Relaxed structures from a DFT study of Pt on Al's site in AlSb (F-43m)

They can include metastable forms and reference structures, such as a clean host or a free molecule. Learned potentials proposed many of the starting structures, and made any amorphous part.

A periodic cell (Al26PtSb27, charge +2, net moment 1 μB), relaxed in HSE06:
54
Lattice="9.2372 0 -9.2372 0 9.2372 -9.2372 9.2372 9.2372 0" pbc="T T T"
Sb 10.764 10.664 -16.91
Sb 13.856 13.855 -16.938
Sb 16.962 16.997 -16.94
Sb 13.856 10.818 -13.864
Sb 10.79 13.85 -13.866
Sb 16.925 13.852 -13.861
Sb 13.855 16.906 -13.862
Sb 10.791 7.704 -13.806
Sb 7.708 10.783 -13.802
Al 6.177 6.164 -12.302
Al 9.242 9.232 -12.278
Al 12.304 12.315 -12.307
Sb 10.769 4.596 -10.77
Sb 7.702 7.691 -10.762
Sb 13.84 7.701 -10.793
Sb 16.942 10.647 -10.817
Sb 4.64 10.779 -10.767
Sb 10.775 10.788 -10.769
Sb 7.707 13.874 -10.778
Sb 13.858 13.852 -10.788
Sb 10.736 16.991 -10.805
Al 12.302 9.229 -9.255
Al 6.171 3.049 -9.213
Al 9.237 6.145 -9.243
Al 3.075 6.191 -9.202
Al 6.171 9.232 -9.236
Al 9.235 12.327 -9.247
Sb 7.707 4.595 -7.714
Sb 4.633 7.705 -7.697
Sb 10.773 7.69 -7.724
Sb 7.699 10.789 -7.721
Sb 13.831 10.771 -7.717
Sb 10.764 13.872 -7.714
Al 3.081 3.109 -6.185
Al 6.145 6.124 -6.182
Al 12.301 6.162 -6.186
Al 9.229 9.23 -6.21
Al 6.17 12.317 -6.183
Al 6.141 0.102 -6.122
Al 9.198 3.066 -6.144
Al 0.062 6.184 -6.132
Al 3.119 9.198 -6.105
Sb 7.683 7.695 -4.684
Sb 10.767 10.777 -4.686
Sb 4.615 4.61 -4.626
Al 6.112 9.187 -3.155
Al 3.101 0.102 -3.123
Al 0.051 3.064 -3.102
Al 6.153 3.111 -3.066
Al 3.086 6.126 -3.071
Al 9.181 6.171 -3.127
Pt 0.003 0.011 -0.009
Al 3.068 3.053 -0.023
Al 6.158 6.186 -0.046

A periodic cell (Al26PtSb27, charge +1), relaxed in HSE06:
54
Lattice="9.2372 0 -9.2372 0 9.2372 -9.2372 9.2372 9.2372 0" pbc="T T T"
Sb 17.001 17.068 -17.004
Sb 13.868 13.884 -16.938
Sb 10.873 10.579 -16.823
Al 9.272 6.231 -15.402
Al 9.287 12.261 -15.387
Sb 13.855 10.853 -13.855
Sb 16.938 13.882 -13.866
Sb 13.858 16.944 -13.854
Sb 10.803 7.684 -13.798
Sb 7.728 10.788 -13.813
Sb 10.777 13.887 -13.839
Al 6.167 6.172 -12.305
Al 9.251 9.226 -12.282
Al 6.174 12.339 -12.298
Al 12.299 12.344 -12.296
Sb 16.835 10.548 -10.891
Sb 10.752 4.52 -10.75
Sb 7.718 7.678 -10.756
Sb 13.794 7.676 -10.802
Sb 10.768 10.801 -10.766
Sb 7.702 13.899 -10.774
Sb 13.85 13.878 -10.768
Sb 4.657 10.785 -10.746
Sb 10.699 17.068 -10.716
Al 15.404 6.228 -9.27
Al 15.406 12.249 -9.265
Pt 9.239 0.209 -9.234
Al 9.237 6.102 -9.236
Al 3.066 6.233 -9.199
Al 6.191 9.225 -9.224
Al 12.283 9.222 -9.249
Al 3.077 12.256 -9.192
Al 9.235 12.35 -9.239
Sb 7.727 4.52 -7.717
Sb 4.676 7.683 -7.672
Sb 10.758 7.675 -7.715
Sb 7.707 10.801 -7.707
Sb 13.816 10.78 -7.723
Sb 10.77 13.895 -7.702
Al 6.183 6.068 -6.188
Al 12.311 6.171 -6.163
Al 9.223 9.223 -6.192
Al 6.175 12.343 -6.176
Al 12.3 12.339 -6.174
Al 6.156 0.112 -6.147
Al 3.194 9.171 -6.043
Sb 7.672 7.676 -4.679
Sb 10.75 10.781 -4.66
Sb 4.618 4.592 -4.619
Al 6.032 9.155 -3.204
Al 3.087 0.111 -3.083
Al 3.049 6.067 -3.054
Al 9.208 6.226 -3.076
Al 9.203 12.255 -3.078

A periodic cell (Al26PtSb27, charge -1), relaxed in HSE06:
54
Lattice="9.2372 0 -9.2372 0 9.2372 -9.2372 9.2372 9.2372 0" pbc="T T T"
Al 12.288 12.337 -18.401
Sb 17.121 16.876 -17.045
Sb 10.76 10.761 -16.913
Sb 13.867 13.899 -16.921
Al 6.282 9.249 -15.485
Al 12.306 9.292 -15.39
Al 15.381 12.334 -15.379
Al 9.303 12.353 -15.399
Sb 7.739 10.794 -13.871
Sb 16.915 13.898 -13.855
Sb 13.86 17.02 -13.851
Sb 10.806 7.698 -13.849
Sb 13.863 10.781 -13.847
Sb 10.804 13.899 -13.844
Al 9.188 3.122 -12.301
Al 6.144 6.203 -12.32
Al 12.333 6.162 -12.293
Al 9.255 9.236 -12.322
Al 15.425 9.298 -12.301
Al 6.141 12.27 -12.322
Al 12.337 12.334 -12.322
Al 9.212 15.375 -12.309
Sb 10.781 4.626 -10.764
Sb 7.701 7.723 -10.768
Sb 13.895 7.708 -10.779
Sb 10.798 10.782 -10.781
Sb 16.975 10.763 -10.78
Sb 7.685 13.804 -10.789
Sb 13.856 13.895 -10.778
Sb 4.583 10.788 -10.735
Sb 10.616 16.876 -10.641
Al 6.201 3.101 -9.292
Pt 9.247 0.08 -9.227
Al 3.055 6.148 -9.203
Al 9.242 6.17 -9.232
Al 6.14 9.237 -9.219
Al 12.346 9.238 -9.242
Al 9.243 12.299 -9.23
Al 6.201 15.393 -9.244
Sb 7.71 4.626 -7.694
Sb 4.6 7.703 -7.675
Sb 10.781 7.725 -7.696
Sb 7.686 10.783 -7.681
Sb 13.909 10.783 -7.725
Sb 10.808 13.794 -7.664
Al 6.163 6.16 -6.158
Al 3.119 3.027 -6.132
Al 0.047 6.13 -6.144
Al 12.337 6.203 -6.144
Al 9.231 9.24 -6.138
Sb 4.628 4.612 -4.608
Sb 7.687 7.703 -4.604
Sb 10.751 10.793 -4.586
Al 2.972 0.012 -2.971

A periodic cell (Al26PtSb27, charge -2, net moment 1 μB), relaxed in HSE06:
54
Lattice="9.2372 0 -9.2372 0 9.2372 -9.2372 9.2372 9.2372 0" pbc="T T T"
Al 12.287 12.306 -18.395
Al 15.433 15.411 -18.426
Sb 17.047 16.939 -17.007
Sb 10.746 10.741 -16.943
Sb 13.857 13.873 -16.926
Al 12.292 9.293 -15.408
Al 9.302 12.311 -15.406
Al 15.378 12.328 -15.367
Al 12.33 15.404 -15.376
Al 18.458 15.4 -15.401
Al 15.469 18.439 -15.443
Sb 10.789 7.697 -13.861
Sb 7.713 10.786 -13.867
Sb 13.859 10.759 -13.846
Sb 10.78 13.876 -13.846
Sb 16.934 13.873 -13.841
Sb 13.859 16.974 -13.843
Al 6.153 6.169 -12.311
Al 12.319 6.17 -12.288
Al 9.25 9.24 -12.321
Al 15.429 9.295 -12.282
Al 6.156 12.293 -12.304
Al 12.338 12.329 -12.326
Al 18.418 12.315 -12.281
Al 9.267 15.405 -12.277
Al 12.252 18.44 -12.24
Sb 10.781 4.607 -10.762
Sb 7.703 7.711 -10.763
Sb 13.892 7.702 -10.765
Sb 4.589 10.783 -10.752
Sb 10.792 10.786 -10.772
Sb 7.686 13.851 -10.773
Sb 13.86 13.874 -10.765
Sb 16.97 10.745 -10.746
Sb 10.673 16.946 -10.668
Al 15.431 12.311 -9.288
Al 12.288 15.409 -9.254
Pt 9.234 0.069 -9.221
Al 9.243 6.153 -9.224
Al 6.141 9.24 -9.22
Al 12.346 9.242 -9.231
Al 9.241 12.324 -9.227
Sb 7.703 4.609 -7.685
Sb 4.599 7.699 -7.684
Sb 10.783 7.714 -7.687
Sb 7.692 10.784 -7.679
Sb 13.896 10.785 -7.695
Sb 10.794 13.846 -7.674
Al 6.169 6.17 -6.153
Al 3.095 3.057 -6.14
Al 9.236 9.242 -6.128
Sb 4.625 4.623 -4.602
Sb 7.7 7.699 -4.586
Sb 10.771 10.787 -4.579

A periodic cell (Al26PtSb27, charge -3), relaxed in HSE06:
54
Lattice="9.2372 0 -9.2372 0 9.2372 -9.2372 9.2372 9.2372 0" pbc="T T T"
Al 12.287 12.279 -18.416
Al 15.44 15.446 -18.399
Sb 10.716 10.723 -17.011
Sb 13.857 13.854 -16.96
Sb 16.99 17.015 -16.988
Al 12.274 9.317 -15.451
Al 9.31 12.278 -15.442
Al 15.377 12.326 -15.381
Al 12.326 15.368 -15.4
Al 18.401 15.443 -15.44
Al 15.423 18.419 -15.422
Sb 10.776 7.71 -13.892
Sb 13.86 10.748 -13.865
Sb 7.692 10.796 -13.88
Sb 10.765 13.854 -13.872
Sb 16.957 13.854 -13.858
Sb 13.868 16.922 -13.868
Al 12.311 6.193 -12.309
Al 9.241 9.248 -12.345
Al 15.449 9.321 -12.275
Al 6.182 12.343 -12.308
Al 12.343 12.327 -12.35
Al 18.417 12.279 -12.29
Al 9.328 15.448 -12.288
Al 15.402 15.371 -12.328
Al 12.313 18.417 -12.313
Sb 10.788 4.602 -10.79
Sb 7.704 7.702 -10.785
Sb 13.892 7.712 -10.776
Sb 4.61 10.795 -10.798
Sb 10.785 10.793 -10.787
Sb 7.712 13.916 -10.779
Sb 13.87 13.855 -10.773
Sb 17.009 10.725 -10.719
Sb 10.748 17.014 -10.748
Al 15.438 12.282 -9.311
Al 12.29 15.444 -9.328
Pt 9.251 18.47 -9.25
Al 9.244 6.135 -9.244
Al 6.145 9.248 -9.247
Al 12.343 9.248 -9.242
Al 9.245 12.354 -9.245
Sb 7.698 4.604 -7.699
Sb 4.596 7.711 -7.712
Sb 10.785 7.702 -7.704
Sb 7.704 10.792 -7.703
Sb 13.879 10.796 -7.693
Sb 10.782 13.913 -7.711
Al 3.075 3.106 -6.179
Al 6.179 6.195 -6.176
Al 9.247 9.248 -6.144
Sb 4.627 4.65 -4.624
Sb 7.712 7.713 -4.593
Sb 10.799 10.795 -4.611

A periodic cell (Al26PtSb27, charge +3), relaxed in HSE06:
54
Lattice="9.2372 0 -9.2372 0 9.2372 -9.2372 9.2372 9.2372 0" pbc="T T T"
Sb 10.65 10.705 -16.93
Sb 13.861 13.848 -16.936
Sb 16.991 16.986 -16.874
Al 12.305 9.209 -15.358
Sb 13.862 10.8 -13.863
Sb 10.805 13.817 -13.89
Sb 13.857 16.883 -13.866
Sb 10.784 7.706 -13.788
Sb 7.678 10.776 -13.773
Sb 16.912 13.828 -13.846
Al 6.182 6.163 -12.296
Al 9.233 9.236 -12.262
Al 12.309 12.299 -12.304
Sb 10.73 16.963 -10.87
Sb 10.783 4.637 -10.769
Sb 7.686 7.698 -10.755
Sb 13.884 7.715 -10.784
Sb 17.049 10.709 -10.787
Sb 4.609 10.771 -10.759
Sb 10.784 10.778 -10.764
Sb 13.856 13.846 -10.793
Sb 7.715 13.856 -10.779
Al 12.32 9.231 -9.255
Pt 9.248 18.393 -9.258
Al 6.187 3.067 -9.203
Al 3.066 6.172 -9.205
Al 9.235 6.171 -9.243
Al 6.15 9.237 -9.233
Al 9.236 12.31 -9.247
Sb 7.689 4.638 -7.715
Sb 4.587 7.721 -7.705
Sb 10.786 7.696 -7.729
Sb 7.691 10.781 -7.725
Sb 13.855 10.766 -7.725
Sb 10.759 13.855 -7.715
Al 3.108 3.112 -6.204
Al 6.112 6.158 -6.184
Al 12.296 6.159 -6.195
Al 9.238 9.237 -6.225
Al 6.169 12.303 -6.185
Al 6.131 0.097 -6.105
Al 9.105 3.101 -6.112
Al 0.093 6.145 -6.097
Sb 7.693 7.702 -4.701
Sb 10.791 10.776 -4.71
Sb 4.617 4.615 -4.628
Al 9.152 6.132 -3.163
Al 3.109 0.095 -3.147
Al 0.126 3.103 -3.133
Al 3.119 6.153 -3.066
Al 6.168 9.2 -3.124
Al 6.12 3.114 -3.044
Al 3.041 3.066 -0.032
Al 6.175 6.173 -0.045

A periodic cell (Al26PtSb27, charge -1, net moment 2 μB), relaxed in HSE06:
54
Lattice="9.2372 0 -9.2372 0 9.2372 -9.2372 9.2372 9.2372 0" pbc="T T T"
Al 12.307 12.273 -18.416
Sb 17.002 17.033 -17.008
Sb 10.827 10.684 -16.876
Sb 13.866 13.873 -16.943
Al 9.217 6.212 -15.422
Al 9.292 12.273 -15.396
Al 15.394 12.331 -15.394
Al 12.322 15.391 -15.391
Sb 13.856 10.798 -13.855
Sb 16.944 13.871 -13.864
Sb 13.865 16.939 -13.85
Sb 10.787 7.684 -13.838
Sb 7.706 10.784 -13.844
Sb 10.771 13.874 -13.845
Al 6.162 6.149 -12.312
Al 9.243 9.231 -12.31
Al 6.169 12.322 -12.3
Al 12.316 12.33 -12.317
Al 18.426 12.268 -12.308
Sb 10.765 4.551 -10.764
Sb 7.708 7.686 -10.765
Sb 13.837 7.682 -10.786
Sb 16.886 10.665 -10.831
Sb 4.621 10.784 -10.766
Sb 10.776 10.788 -10.771
Sb 7.699 13.888 -10.776
Sb 13.847 13.87 -10.765
Sb 10.701 17.032 -10.716
Al 3.047 6.212 -9.255
Al 15.409 12.269 -9.284
Pt 9.243 0.168 -9.233
Al 9.238 6.116 -9.236
Al 15.422 6.209 -9.217
Al 6.16 9.232 -9.232
Al 12.314 9.231 -9.238
Al 9.236 12.34 -9.238
Sb 7.712 4.551 -7.707
Sb 4.634 7.683 -7.687
Sb 10.769 7.681 -7.705
Sb 7.699 10.79 -7.702
Sb 13.849 10.786 -7.702
Sb 10.772 13.887 -7.699
Al 6.177 0.013 -6.173
Al 6.177 6.114 -6.179
Al 9.231 9.229 -6.165
Al 12.304 12.328 -6.17
Al 3.122 9.225 -6.114
Sb 4.619 4.604 -4.615
Sb 7.686 7.682 -4.637
Sb 10.769 10.783 -4.631
Al 3.062 0.012 -3.065
Al 3.057 6.115 -3.058
Al 9.258 6.207 -3.056
Al 6.111 9.218 -3.126

A periodic cell (Al26PtSb27, net moment 3 μB), relaxed in HSE06:
54
Lattice="9.2372 0 -9.2372 0 9.2372 -9.2372 9.2372 9.2372 0" pbc="T T T"
Sb 10.722 10.733 -16.991
Sb 13.841 13.839 -16.934
Sb 16.936 16.948 -16.936
Al 9.237 6.161 -15.388
Al 12.297 9.251 -15.415
Al 15.388 12.311 -15.389
Sb 10.774 7.708 -13.86
Sb 13.854 10.766 -13.858
Sb 10.775 13.839 -13.869
Sb 13.854 16.912 -13.856
Sb 7.694 10.782 -13.841
Sb 16.933 13.84 -13.844
Al 6.17 6.152 -12.306
Al 12.323 6.179 -12.317
Al 9.241 9.239 -12.311
Al 15.412 9.253 -12.298
Al 12.321 12.31 -12.324
Sb 10.785 4.631 -10.783
Sb 7.705 7.7 -10.769
Sb 13.862 7.71 -10.771
Sb 4.633 10.781 -10.78
Sb 10.778 10.786 -10.774
Sb 13.867 13.84 -10.78
Sb 7.703 13.868 -10.772
Sb 10.775 16.948 -10.773
Sb 16.983 10.742 -10.726
Al 6.172 3.069 -9.217
Al 3.087 6.161 -9.234
Al 9.238 6.151 -9.236
Al 15.39 6.159 -9.236
Al 6.164 9.239 -9.233
Al 12.314 9.239 -9.236
Al 9.238 12.323 -9.236
Pt 9.232 18.414 -9.241
Sb 7.692 4.631 -7.688
Sb 4.617 7.709 -7.699
Sb 10.768 7.702 -7.702
Sb 7.7 10.787 -7.696
Sb 13.844 10.784 -7.69
Sb 10.773 13.869 -7.7
Al 3.079 3.103 -6.157
Al 9.223 3.061 -6.175
Al 12.303 6.149 -6.168
Al 6.157 6.179 -6.15
Al 9.235 9.24 -6.159
Al 6.151 0.019 -6.147
Sb 4.62 4.639 -4.616
Sb 7.703 7.709 -4.609
Sb 10.782 10.784 -4.63
Al 3.088 0.02 -3.086
Al 0.017 3.067 -3.063
Al 6.162 3.1 -3.075
Al 9.241 6.16 -3.083
Al 3.063 3.063 -0.017

A periodic cell (Al26PtSb27, net moment 1 μB), relaxed in HSE06:
54
Lattice="9.2372 0 -9.2372 0 9.2372 -9.2372 9.2372 9.2372 0" pbc="T T T"
Al 12.306 12.307 -18.423
Sb 17.048 16.954 -17.055
Sb 10.823 10.719 -16.86
Sb 13.87 13.887 -16.928
Al 9.282 12.319 -15.387
Al 15.399 12.328 -15.397
Al 12.357 9.241 -15.346
Sb 7.716 10.783 -13.858
Sb 16.929 13.877 -13.858
Sb 13.859 16.967 -13.853
Sb 10.789 7.695 -13.841
Sb 13.863 10.807 -13.847
Sb 10.792 13.888 -13.839
Al 6.154 6.173 -12.314
Al 9.24 9.232 -12.313
Al 12.317 12.328 -12.307
Al 18.447 12.299 -12.305
Sb 10.763 4.584 -10.757
Sb 7.699 7.702 -10.772
Sb 13.841 7.69 -10.794
Sb 16.918 10.659 -10.819
Sb 4.603 10.778 -10.754
Sb 10.779 10.778 -10.776
Sb 7.68 13.828 -10.794
Sb 13.854 13.874 -10.773
Sb 10.632 16.952 -10.693
Al 15.423 12.287 -9.265
Pt 9.268 0.136 -9.214
Al 3.051 6.18 -9.211
Al 9.236 6.152 -9.238
Al 6.155 9.232 -9.234
Al 12.319 9.23 -9.242
Al 9.236 12.315 -9.238
Sb 7.716 4.585 -7.71
Sb 4.619 7.699 -7.69
Sb 10.774 7.701 -7.702
Sb 7.694 10.778 -7.698
Sb 13.864 10.778 -7.713
Sb 10.786 13.836 -7.688
Al 6.215 0.038 -6.207
Al 3.092 3.068 -6.152
Al 6.16 6.128 -6.185
Al 0.03 6.171 -6.166
Al 12.323 6.179 -6.155
Al 9.232 9.232 -6.16
Sb 4.617 4.614 -4.62
Sb 7.675 7.687 -4.646
Sb 10.763 10.783 -4.622
Al 6.138 3.055 -3.089
Al 3.06 6.128 -3.066
Al 9.195 6.16 -3.085
Al 6.122 9.226 -3.122
Al 3.021 0.038 -3.03
Al 6.173 6.171 -0.035

A periodic cell (Al26PtSb27, charge +2, net moment 1 μB), relaxed in DD-RSH-CAM:
54
Lattice="9.2372 0 -9.2372 0 9.2372 -9.2372 9.2372 9.2372 0" pbc="T T T"
Sb 10.757 10.658 -16.913
Sb 13.856 13.855 -16.941
Sb 16.963 17.002 -16.938
Sb 13.857 10.818 -13.864
Sb 10.79 13.85 -13.866
Sb 16.926 13.851 -13.861
Sb 13.856 16.904 -13.862
Sb 10.792 7.704 -13.807
Sb 7.708 10.784 -13.802
Al 6.177 6.164 -12.301
Al 9.242 9.232 -12.279
Al 12.304 12.316 -12.307
Sb 10.77 4.594 -10.769
Sb 7.702 7.691 -10.761
Sb 13.841 7.701 -10.794
Sb 16.948 10.643 -10.815
Sb 4.639 10.78 -10.766
Sb 10.775 10.788 -10.769
Sb 7.707 13.876 -10.778
Sb 13.858 13.852 -10.786
Sb 10.735 16.996 -10.807
Al 12.303 9.229 -9.255
Al 6.176 3.045 -9.217
Al 9.237 6.143 -9.243
Al 3.071 6.196 -9.206
Al 6.169 9.232 -9.236
Al 9.235 12.328 -9.247
Sb 7.708 4.593 -7.714
Sb 4.631 7.705 -7.696
Sb 10.773 7.69 -7.724
Sb 7.699 10.789 -7.721
Sb 13.832 10.772 -7.718
Sb 10.764 13.874 -7.714
Al 3.081 3.109 -6.186
Al 6.145 6.124 -6.183
Al 12.301 6.161 -6.186
Al 9.229 9.229 -6.209
Al 6.17 12.318 -6.184
Al 6.141 0.101 -6.122
Al 9.201 3.063 -6.147
Al 0.06 6.187 -6.134
Al 3.116 9.203 -6.108
Sb 7.682 7.695 -4.684
Sb 10.767 10.778 -4.686
Sb 4.615 4.609 -4.626
Al 6.115 9.191 -3.152
Al 3.101 0.101 -3.123
Al 0.048 3.061 -3.099
Al 6.153 3.111 -3.065
Al 3.086 6.125 -3.07
Al 9.183 6.174 -3.125
Al 3.063 3.049 -0.018
Al 6.162 6.191 -0.042
Pt 9.24 9.241 -0.011

A periodic cell (Al26PtSb27, charge +1), relaxed in DD-RSH-CAM:
54
Lattice="9.2372 0 -9.2372 0 9.2372 -9.2372 9.2372 9.2372 0" pbc="T T T"
Sb 17.002 17.075 -17.005
Sb 13.868 13.885 -16.94
Sb 10.872 10.57 -16.824
Al 9.269 6.235 -15.405
Al 9.292 12.258 -15.39
Sb 13.855 10.856 -13.855
Sb 16.94 13.882 -13.866
Sb 13.858 16.943 -13.854
Sb 10.804 7.683 -13.798
Sb 7.729 10.789 -13.814
Sb 10.775 13.888 -13.839
Al 6.167 6.172 -12.305
Al 9.251 9.225 -12.283
Al 6.175 12.339 -12.297
Al 12.298 12.345 -12.295
Sb 16.835 10.541 -10.891
Sb 7.719 7.678 -10.755
Sb 13.794 7.675 -10.802
Sb 10.768 10.801 -10.766
Sb 7.702 13.9 -10.774
Sb 13.85 13.879 -10.766
Sb 10.752 4.517 -10.749
Sb 4.656 10.786 -10.745
Sb 10.699 17.075 -10.714
Al 15.407 6.233 -9.267
Al 15.41 12.245 -9.269
Pt 9.237 0.206 -9.236
Al 9.238 6.1 -9.236
Al 3.063 6.237 -9.201
Al 6.19 9.225 -9.224
Al 12.284 9.222 -9.25
Al 3.073 12.253 -9.187
Al 9.235 12.351 -9.239
Sb 7.729 4.517 -7.717
Sb 4.676 7.682 -7.671
Sb 10.758 7.675 -7.715
Sb 7.708 10.801 -7.707
Sb 13.816 10.781 -7.724
Sb 10.77 13.896 -7.702
Al 6.185 6.066 -6.189
Al 12.311 6.171 -6.163
Al 9.223 9.223 -6.191
Al 6.176 12.345 -6.177
Al 12.299 12.339 -6.175
Al 6.156 0.112 -6.147
Al 3.195 9.172 -6.042
Sb 7.671 7.676 -4.678
Sb 10.749 10.782 -4.66
Sb 4.618 4.592 -4.619
Al 6.031 9.155 -3.205
Al 3.086 0.111 -3.083
Al 3.047 6.066 -3.053
Al 9.211 6.23 -3.072
Al 9.199 12.251 -3.075

A periodic cell (Al26PtSb27, charge -1), relaxed in DD-RSH-CAM:
54
Lattice="9.2372 0 -9.2372 0 9.2372 -9.2372 9.2372 9.2372 0" pbc="T T T"
Al 12.287 12.336 -18.397
Sb 17.122 16.876 -17.045
Sb 10.753 10.756 -16.92
Sb 13.868 13.9 -16.921
Al 6.284 9.25 -15.487
Al 12.303 9.297 -15.393
Al 15.381 12.334 -15.379
Al 9.307 12.352 -15.4
Sb 10.808 7.699 -13.85
Sb 7.74 10.796 -13.872
Sb 16.914 13.899 -13.856
Sb 13.86 17.023 -13.851
Sb 13.862 10.778 -13.847
Sb 10.804 13.9 -13.843
Al 9.184 3.121 -12.3
Al 6.143 6.204 -12.32
Al 12.333 6.162 -12.292
Al 9.255 9.236 -12.323
Al 15.428 9.303 -12.298
Al 6.14 12.268 -12.322
Al 12.337 12.333 -12.322
Sb 10.781 4.623 -10.764
Sb 7.701 7.723 -10.767
Sb 13.897 7.709 -10.78
Sb 10.798 10.782 -10.781
Sb 16.982 10.759 -10.773
Sb 7.684 13.804 -10.79
Sb 13.855 13.896 -10.778
Sb 4.582 10.788 -10.733
Sb 10.615 16.876 -10.64
Al 6.202 3.1 -9.296
Pt 9.247 0.067 -9.227
Al 3.055 6.149 -9.203
Al 9.242 6.169 -9.232
Al 6.139 9.236 -9.218
Al 12.346 9.238 -9.243
Al 9.243 12.299 -9.23
Al 6.202 15.394 -9.244
Sb 7.71 4.624 -7.694
Sb 4.599 7.705 -7.673
Sb 10.781 7.725 -7.696
Sb 7.686 10.783 -7.68
Sb 13.91 10.784 -7.727
Sb 10.809 13.793 -7.664
Al 6.164 6.161 -6.159
Al 3.119 3.026 -6.131
Al 0.047 6.13 -6.144
Al 12.337 6.204 -6.144
Al 9.231 9.24 -6.138
Sb 4.628 4.613 -4.608
Sb 7.685 7.704 -4.603
Sb 10.749 10.794 -4.585
Al 9.212 6.138 -3.072
Al 2.97 0.013 -2.969

A periodic cell (Al26PtSb27, charge -2, net moment 1 μB), relaxed in DD-RSH-CAM:
54
Lattice="9.2372 0 -9.2372 0 9.2372 -9.2372 9.2372 9.2372 0" pbc="T T T"
Al 12.287 12.306 -18.395
Al 15.433 15.411 -18.426
Sb 17.047 16.939 -17.007
Sb 10.746 10.741 -16.943
Sb 13.857 13.873 -16.926
Al 12.292 9.293 -15.408
Al 9.302 12.311 -15.406
Al 15.378 12.328 -15.367
Al 12.33 15.404 -15.376
Al 18.458 15.4 -15.401
Al 15.469 18.439 -15.443
Sb 10.789 7.697 -13.861
Sb 7.713 10.786 -13.867
Sb 13.859 10.759 -13.846
Sb 10.78 13.876 -13.846
Sb 16.934 13.873 -13.841
Sb 13.859 16.974 -13.843
Al 6.153 6.169 -12.311
Al 12.319 6.17 -12.288
Al 9.25 9.24 -12.321
Al 15.429 9.295 -12.282
Al 6.156 12.293 -12.304
Al 12.338 12.329 -12.326
Al 18.418 12.315 -12.281
Al 9.267 15.405 -12.277
Al 12.252 18.44 -12.24
Sb 10.781 4.607 -10.762
Sb 7.703 7.711 -10.763
Sb 13.892 7.702 -10.765
Sb 4.589 10.783 -10.752
Sb 10.792 10.786 -10.772
Sb 7.686 13.851 -10.773
Sb 13.86 13.874 -10.765
Sb 16.97 10.745 -10.746
Sb 10.673 16.946 -10.668
Al 15.431 12.311 -9.288
Al 12.288 15.409 -9.254
Pt 9.234 0.069 -9.221
Al 9.243 6.153 -9.224
Al 6.141 9.24 -9.22
Al 12.346 9.242 -9.231
Al 9.241 12.324 -9.227
Sb 7.703 4.609 -7.685
Sb 4.599 7.699 -7.684
Sb 10.783 7.714 -7.687
Sb 7.692 10.784 -7.679
Sb 13.896 10.785 -7.695
Sb 10.794 13.846 -7.674
Al 6.169 6.17 -6.153
Al 3.095 3.057 -6.14
Al 9.236 9.242 -6.128
Sb 4.625 4.623 -4.602
Sb 7.7 7.699 -4.586
Sb 10.771 10.787 -4.579

A periodic cell (Al26PtSb27, charge -3), relaxed in DD-RSH-CAM:
54
Lattice="9.2372 0 -9.2372 0 9.2372 -9.2372 9.2372 9.2372 0" pbc="T T T"
Al 12.285 12.277 -18.415
Al 15.441 15.447 -18.396
Sb 10.712 10.719 -17.015
Sb 13.856 13.853 -16.962
Sb 16.992 17.02 -16.99
Al 12.272 9.319 -15.452
Al 9.312 12.276 -15.443
Al 15.377 12.325 -15.381
Al 12.326 15.367 -15.401
Al 18.398 15.444 -15.441
Al 15.423 18.417 -15.422
Sb 10.776 7.71 -13.894
Sb 13.859 10.746 -13.865
Sb 7.692 10.797 -13.881
Sb 10.763 13.853 -13.872
Sb 16.959 13.853 -13.858
Sb 13.869 16.921 -13.868
Al 12.343 12.327 -12.35
Al 12.311 6.194 -12.309
Al 9.241 9.248 -12.345
Al 15.449 9.323 -12.274
Al 6.182 12.344 -12.307
Al 18.416 12.277 -12.288
Al 9.331 15.448 -12.287
Al 15.403 15.37 -12.328
Al 12.314 18.416 -12.314
Sb 10.789 4.6 -10.79
Sb 7.705 7.703 -10.784
Sb 13.895 7.712 -10.776
Sb 4.609 10.796 -10.798
Sb 10.785 10.793 -10.787
Sb 7.712 13.919 -10.779
Sb 13.87 13.854 -10.771
Sb 17.013 10.722 -10.715
Sb 10.746 17.019 -10.746
Pt 0.015 9.234 -9.25
Al 15.439 12.28 -9.313
Al 12.289 15.444 -9.331
Al 9.244 6.134 -9.244
Al 6.144 9.248 -9.247
Al 12.343 9.248 -9.242
Al 9.245 12.355 -9.245
Sb 7.697 4.602 -7.698
Sb 4.594 7.711 -7.713
Sb 10.784 7.702 -7.704
Sb 7.704 10.793 -7.703
Sb 13.881 10.797 -7.693
Sb 10.781 13.915 -7.711
Al 3.075 3.106 -6.179
Al 6.179 6.196 -6.176
Al 9.247 9.247 -6.143
Sb 4.627 4.651 -4.624
Sb 7.712 7.713 -4.591
Sb 10.8 10.796 -4.61

A periodic cell (Al26PtSb27, charge +3), relaxed in DD-RSH-CAM:
54
Lattice="9.2372 0 -9.2372 0 9.2372 -9.2372 9.2372 9.2372 0" pbc="T T T"
Sb 13.866 13.848 -16.961
Sb 10.637 10.689 -16.89
Sb 17.029 17.003 -16.866
Al 12.301 9.223 -15.349
Sb 13.861 10.804 -13.869
Sb 10.81 13.814 -13.891
Sb 16.914 13.831 -13.851
Sb 13.859 16.884 -13.868
Sb 10.784 7.708 -13.773
Sb 7.674 10.78 -13.765
Al 6.175 6.157 -12.299
Al 9.225 9.242 -12.253
Al 12.311 12.305 -12.302
Sb 10.69 16.97 -10.891
Sb 10.78 4.623 -10.764
Sb 13.898 7.713 -10.786
Sb 17.055 10.685 -10.828
Sb 4.594 10.768 -10.757
Sb 10.786 10.774 -10.758
Sb 13.853 13.843 -10.778
Sb 7.716 13.858 -10.782
Sb 7.676 7.688 -10.748
Al 12.332 9.236 -9.25
Pt 9.256 18.419 -9.262
Al 6.211 3.041 -9.231
Al 12.252 3.043 -9.24
Al 3.039 6.194 -9.229
Al 9.231 6.165 -9.238
Al 6.139 9.243 -9.231
Al 9.238 12.322 -9.244
Sb 7.683 4.622 -7.715
Sb 4.571 7.716 -7.706
Sb 10.793 7.686 -7.734
Sb 7.692 10.777 -7.728
Sb 13.869 10.767 -7.722
Sb 10.763 13.86 -7.711
Al 3.116 3.116 -6.207
Al 6.107 6.159 -6.193
Al 12.306 6.152 -6.196
Al 9.246 9.242 -6.227
Al 6.167 12.316 -6.19
Al 6.146 0.084 -6.105
Al 9.117 3.099 -6.103
Al 0.092 6.153 -6.09
Sb 7.693 7.698 -4.714
Sb 10.795 10.779 -4.715
Sb 4.616 4.619 -4.622
Al 9.157 6.13 -3.178
Al 3.098 0.078 -3.148
Al 0.113 3.099 -3.139
Al 6.167 9.213 -3.141
Al 6.112 3.116 -3.032
Al 3.116 6.155 -3.049
Al 6.206 6.2 -0.026
